Computed values

LiCu3TiS4 (space group P-43m, No. 215) by hybrid DFT (HSE06) → calculated band gap 2.60 eV [experimental value: band gap = 2.23 eV (powder, diffuse reflectance)]
Si2Se3S (space group I212121) by hybrid DFT (HSE06) → calculated band gap 2.57 eV
Zn6SiCl16 (space group I-43m, No. 217) by hybrid DFT (HSE06) → calculated band gap 5.93 eV
Ti7Tl2Ga2B8 (space group Pmn2_1, No. 31) by DFT (r2SCAN) → calculated band gap 0.00 eV